At the SevenNet-l3i5 (machine-learned potential) level, Nb4VCo5 (P4/mmm) shows a volume of 13.9 Å³ per atom.

According to PET-MAD-S 1.6 (machine-learned potential), LiAgIn2Se4 (I-4) (-1% biaxial strain in the (100) plane) has a volume of 26.9 Å³ per atom.

According to MACE-MPA-0 (machine-learned potential), InRhFeHf (P4₂/mmc) has a volume of 16.3 Å³ per atom.

According to r²SCAN+D3(BJ), C₆H₁₂N₂O₄ (P1̄) (at 2 GPa) has a volume of 7.3 Å³ per atom. Experiment gives C6H12N2O4 (P-1) at ambient pressure a volume of 8.17 Å³/atom (120 K, diffraction).

According to MACE-MPA-0 (machine-learned potential), B20 cobalt monosilicide (P2₁3) (+3% biaxial strain in the (110) plane) has a volume of 11.2 Å³ per atom.

At the r²SCAN+D3(BJ) level, C₅H₈Te₃ (C2/c) (at 6 GPa) shows a volume of 11.3 Å³ per atom.

At the SevenNet-l3i5 (machine-learned potential) level, Zn₂MgK₃As₃O₁₂ (C2) shows a volume of 18.0 Å³ per atom.

At the rev-vdW-DF2 level, RuTeCl (C2/m) shows a volume of 22.0 Å³ per atom.